Calculated properties

Na (Im-3m) was studied in revTPSS, where its v_L equals 3.34 km/s, its transverse sound speed c_T equals 1.67 km/s and its Debye temp. equals 154 K. Measurements on it find a longitudinal speed of sound of 3310 m/s (293 K), a transverse speed of sound of 1.7 km/s (293 K) and a Debye temperature of 156 K (referred to 0 K).
Within PBEsol, bcc lithium is found to have a v_L of 5.87 km/s, a transverse sound speed c_T of 2.80 km/s and a Debye temp. of 303 K. When it is measured, the longitudinal speed of sound is 5.27 km/s (polycrystal, 295 K, ultrasonic pulse-echo), the transverse speed of sound is 2820 m/s (at 12 MHz) and the Debye temperature is 335 K (bcc, calorimetric, low-temperature limit).